{"compound": "rhombohedral PdSnF₆", "space_group": "R-3m", "method": "SevenNet-l3i5 (machine-learned potential)", "mean atomic volume [Å³ per atom]": 13}
{"compound": "orthorhombic TeSeO₄", "space_group": "C222₁", "measured": "TeSeO4 (P1): volume 15.14 Å³/atom (diffraction)", "method": "MACE-MPA-0 (machine-learned potential)", "mean atomic volume [Å³ per atom]": 16}
{"compound": "orthorhombic ordered Mo₀.₅W₀.₅PtPd", "space_group": "Pmm2", "method": "MACE-MPA-0 (machine-learned potential)", "mean atomic volume [Å³ per atom]": 15}
{"compound": "orthorhombic TaPt₂", "space_group": "Pnma", "measured": "TaPt2 (Cmcm): volume 15.90 Å³/atom (diffraction)", "method": "EAM (force field)", "remark": "doubtful: it relaxed to a cell whose proportions differ from the given one's by over 8%", "mean atomic volume [Å³ per atom]": 16}
{"compound": "trigonal CoNiCu₄", "space_group": "P3m1", "method": "EAM (force field)", "mean atomic volume [Å³ per atom]": 12}
{"compound": "Fe3Ni", "space_group": "R-3m", "method": "r2SCAN+rVV10", "mean atomic volume [Å³ per atom]": 11}
{"compound": "tetragonal TaZn", "space_group": "P4/nmm", "method": "r2SCAN+D3(BJ)+SOC", "mean atomic volume [Å³ per atom]": 16}
{"compound": "Y2PtAg", "space_group": "P4/mmm", "method": "DFT (r2SCAN)", "mean atomic volume [Å³ per atom]": 22}
{"compound": "Zn3Hg5Se4Te4", "space_group": "Cm", "method": "PET-OMAD-S+D3(BJ) (machine-learned potential)", "mean atomic volume [Å³ per atom]": 28}
{"compound": "Zn3TeSe2", "space_group": "I212121", "method": "DFT (r2SCAN)", "mean atomic volume [Å³ per atom]": 22}
{"compound": "orthorhombic MgLaZn₂In", "space_group": "F222", "method": "DFT (PBEsol)", "mean atomic volume [Å³ per atom]": 22}
{"compound": "rhombohedral Sr₂PAt", "space_group": "R-3m", "method": "hybrid DFT (HSE06)", "mean atomic volume [Å³ per atom]": 36}
{"compound": "monoclinic Sc₂C₃N₆", "space_group": "C2/m", "method": "DFT (PBEsol)", "mean atomic volume [Å³ per atom]": 11}
{"compound": "PtAu", "space_group": "Pmmn", "method": "r2SCAN+SOC", "mean atomic volume [Å³ per atom]": 16}
{"compound": "trigonal BaIrAlO₆", "space_group": "P312", "method": "r2SCAN+D3(BJ)", "mean atomic volume [Å³ per atom]": 14}
{"compound": "RbNa2ReO4", "space_group": "I-4", "method": "revPBE0", "mean atomic volume [Å³ per atom]": 18}
{"compound": "Al8C2S7O", "space_group": "Cm", "method": "MACE-MPA-0 (machine-learned potential)", "mean atomic volume [Å³ per atom]": 19}
{"compound": "tetragonal Cs₂CuMnCl₆", "space_group": "I4/mmm", "method": "DFT (PBEsol)", "mean atomic volume [Å³ per atom]": 25}
{"compound": "Si2GeO6", "space_group": "C222", "method": "MACE-MPA-0+D3(BJ) (machine-learned potential)", "mean atomic volume [Å³ per atom]": 15}
{"compound": "tetragonal Co₃Ni₂Si₅", "space_group": "P4/mmm", "method": "PET-OMat-S (machine-learned potential)", "mean atomic volume [Å³ per atom]": 11}
{"compound": "monoclinic Si₃CN₄", "space_group": "Pm", "method": "DFT (r2SCAN)", "mean atomic volume [Å³ per atom]": 11}
{"compound": "hexagonal Nb₂RuCo₃", "space_group": "P6₃/mmc", "method": "PET-OMat-S (machine-learned potential)", "mean atomic volume [Å³ per atom]": 13}
{"compound": "tetragonal lithium aluminum diselenide", "space_group": "I-42d", "method": "DFT (PBEsol)", "mean atomic volume [Å³ per atom]": 23}
{"compound": "monoclinic Zr₆N₅O", "space_group": "C2/m", "method": "DFT (r2SCAN)", "mean atomic volume [Å³ per atom]": 12}
{"compound": "rhombohedral InSbSe₂", "space_group": "R-3m", "method": "DFT (PBEsol)", "mean atomic volume [Å³ per atom]": 26}
{"compound": "Y6In5Ga", "space_group": "Cmmm", "method": "DFT (r2SCAN)", "mean atomic volume [Å³ per atom]": 26}
{"compound": "GdMnSb2O8", "space_group": "P2", "method": "HISS", "mean atomic volume [Å³ per atom]": 12}
{"compound": "orthorhombic ordered Ni₃Sn₀.₅Ge₀.₅Se₄", "space_group": "Imm2", "method": "DFT (r2SCAN)", "mean atomic volume [Å³ per atom]": 20}
{"compound": "C40 chromium disilicide", "space_group": "P6₂22", "measured": "volume 12.02 Å³/atom (diffraction)", "method": "SevenNet-l3i5 (machine-learned potential)", "mean atomic volume [Å³ per atom]": 12}
{"compound": "rhombohedral cobalt monoselenide", "space_group": "R-3m", "measured": "CoSe (P63/mmc): volume 15.12 Å³/atom (diffraction)", "method": "rVV10", "mean atomic volume [Å³ per atom]": 19}
{"compound": "rhombohedral Co₄ZnGa₃", "space_group": "R-3m", "method": "MACE-MPA-0 (machine-learned potential)", "mean atomic volume [Å³ per atom]": 12}
{"compound": "SrMgGe", "space_group": "Pnma", "method": "DFT (PBEsol)", "mean atomic volume [Å³ per atom]": 25}